Within r2SCAN meta-GGA, orthorhombic Lu<sub>2</sub>Sc<sub>7</sub>Cl<sub>11</sub> (Amm2) is found to have a volume of 27.3 Å3/atom.

Within r2SCAN meta-GGA, tetragonal BaCo<sub>2</sub>Se<sub>2</sub> (I4/mmm) is found to have a volume of 20.6 Å3/atom.

Within r2SCAN meta-GGA, tetragonal YScCuZn (P4/nmm) is found to have a volume of 19.6 Å3/atom.

tetragonal CsFeF<sub>5</sub> (P4/mmm) was studied in r2SCAN+U, where its volume equals 18.7 Å3/atom.

monoclinic Li<sub>2</sub>CdSnS<sub>4</sub> (Pc) was studied in r2SCAN meta-GGA, where its volume equals 22.9 Å3/atom. When Li2CdSnS4 (Pmn21) is measured, the volume is 22.48 Å³/atom (296 K, diffraction).

Within DFT (PBE), FeCoGa (P63/mmc) is found to have a volume of 12.2 Å3/atom.

tetragonal ordered LiBr<sub>0.5</sub>Cl<sub>0.5</sub> (I-42d) was studied in r2SCAN+rVV10, where its volume equals 22.2 Å3/atom.

Within r2SCAN meta-GGA, Na2PtH4 (I4/mmm) is found to have a volume of 12.9 Å3/atom. Experimentally, it has a volume of 13.49 Å³/atom (diffraction).